First-principles data

LaHg2 in P6/mmm | r2SCAN | cell volume per atom: 26.7 A^3/atom; vs measured: volume = 25.83 Å³/atom (diffraction)
2H-SiC in P63mc, +1.6% biaxial strain in the (0001) plane | Tersoff (force field) | cell volume per atom: 10.7 A^3/atom; vs measured: unstrained SiC (P63mc): volume = 10.34 Å³/atom (diffraction)
zinc-blende indium monophosphide | PBEsol+D3(BJ) | cell volume per atom: 25.1 A^3/atom; vs measured: volume = 25.27 Å³/atom (diffraction)
cubic aluminum monophosphide | PBE | cell volume per atom: 20.9 A^3/atom